Q: What does r2SCAN meta-GGA give for hexagonal Hf₂GaN (space group P6₃/mmc)?
A: The formation energy is -1.2 eV/atom.

Task: estimate the r2SCAN meta-GGA result for cubic Co₂FeAl (space group Fm3̄m).
Answer: maximum on-site magnetic moment 2.93 Bohr magnetons, volume magnetization μ_0M 1.29 T and spin polarization ratio at the Fermi energy (absolute value) 64 %
When it is measured, the saturation magnetisation is 1.23 T (bulk). When CoFe0.5Al0.5 (Pm-3m) is measured, the ordered moment is 2.68 μB (film, 10 nm, for Fe, 300 K, XMCD sum rules).

Q: What does r2SCAN meta-GGA give for the (001) surface of orthorhombic Fe3B (space group Pnma)?
A: The surface energy γ is 2.6 J m⁻².

Task: estimate the r2SCAN meta-GGA result for hexagonal PrZn₅ (space group P6/mmm).
Answer: formation energy -0.3 eV/atom

Task: estimate the r2SCAN+rVV10 result for InSb2S3 (space group P-3m1).
Answer: formation energy -0.4 eV/atom

Task: estimate the r2SCAN meta-GGA result for CaZrN2 (space group R-3m).
Answer: volume per atom 13 Å3/atom

Task: estimate the r2SCAN+U result for triclinic Fe₅(PO₄)₄ (space group P1̄) (remark: the magnetic order is undecided).
Answer: maximum on-site magnetic moment 3.93 Bohr magnetons, volume magnetization μ_0M 0.16 T and energy of the lowest non-ferromagnetic order relative to the ferromagnetic state -22 meV per magnetic atom

Q: What does r2SCAN meta-GGA give for monoclinic Pt₅Ge (023) (space group C2/m)?
A: The surface energy γ is 1.4 J m⁻².

Task: estimate the r2SCAN meta-GGA result for rhombohedral CoPt₂Al₄ (space group R3̄m).
Answer: ⟨σ_abs⟩/V over the 400–700 nm band for a small sphere in H₂O 23.2 μm² per μm³

Task: estimate the r2SCAN meta-GGA result for hexagonal Zr₅CuBi₃ (101̄0) (space group P6₃/mcm).
Answer: surface energy γ 1.0 J m⁻²

Task: estimate the r2SCAN meta-GGA result for UOsGa3 (space group Pnma).
Answer: formation energy -0.3 eV/atom

Q: What does HSE06 hybrid DFT give for CaCo2O4 (space group Pnma)?
A: The calculated E_g^dir is 3.57 eV.

Task: estimate the HSE06 hybrid DFT result for brizziite (NaSbO₃).
Answer: calculated E_g^dir 4.58 eV and calculated E_g (with SOC) 4.42 eV
When it is measured, the band gap is 3.6 eV (ilmenite).

Task: estimate the r2SCAN+rVV10 result for the (010) surface of dimorphite (As4S3) (space group Pnma).
Answer: surface energy γ 0.1 J m⁻²

Q: What does r2SCAN+rVV10, from the optical spectrum give for hexagonal YCuIn (space group P6̄2m)?
A: The Drude plasma frequency is 3.74 eV.

Q: What does a thermal average over PBEsol's bands (fitted to HSE06's) give for tetragonal ZrSiO₄ (space group I4₁/amd) (carriers: electrons)?
A: The electron conductivity effective mass (HSE06) is 3.067 mₑ.